Calculated properties

BLYP run on zinc-blende mercuric selenide in F-43m finished: a = 6.417 angstrom; vs measured: a = 6.08 Å (zincblende)
r²SCAN0 run on tetragonal barium molybdate finished: a = 5.595 angstrom, lattice constant c = 12.685 angstrom; vs measured: a = 5.56 Å (powder XRD)
BLYP run on Cs2Hg3I8 in Cm (remark: it relaxed far from the starting structure) finished: a = 8.070 angstrom, b-axis lattice constant = 23.932 angstrom, lattice constant c = 9.128 angstrom, beta = 111.01 °
r²SCAN+D4 run on beta-barium orthotitanate finished: a = 6.128 angstrom, b-axis lattice constant = 7.664 angstrom, lattice constant c = 11.844 angstrom, beta = 117.49 °
vdW-DF2 run on KY(TeO3)2 in Pnma finished: a = 13.881 angstrom, b-axis lattice constant = 6.140 angstrom, lattice constant c = 8.885 angstrom; vs measured: a = 13.563, b = 5.991, c = 8.56 Å (298 K, diffraction, on the paper's own axes)
rev-vdW-DF2 run on CdI2-type zirconium diselenide finished: a = 3.765 angstrom, lattice constant c = 6.145 angstrom; vs measured: a = 3.774 Å (CdI2 type)
vdW-DF2 run on rock-salt sodium hydride finished: a = 4.808 angstrom; vs measured: a = 4.88 Å (rock salt, X-ray diffraction)
AM05 run on CdCl2-type cobalt dichloride in R-3m (remark: it relaxed far from the starting structure) finished: a = 3.427 angstrom, lattice constant c = 28.430 angstrom; vs measured: a = 3.544 Å (CdCl2 type)
rev-vdW-DF2 run on zinc-blende aluminum nitride finished: a = 4.391 angstrom; vs measured: a = 4.373 Å (zincblende)
PBE+D3 run on RTA (rubidium titanyl arsenate) finished: a = 13.328 angstrom, b-axis lattice constant = 6.724 angstrom, lattice constant c = 10.784 angstrom; vs measured: a = 13.218, b = 6.65, c = 10.761 Å (10 K, diffraction, on the paper's own axes)
PBE0 run on NaI in Fm-3m finished: a = 6.488 angstrom; vs measured: a = 6.462 Å (NaCl structure)
optB88-vdW run on orthorhombic vanadia in Pmmn finished: a = 3.550 angstrom, b-axis lattice constant = 11.659 angstrom, lattice constant c = 4.327 angstrom; vs measured: a = 11.51, c = 4.37 Å (single crystal, on the paper's own axes)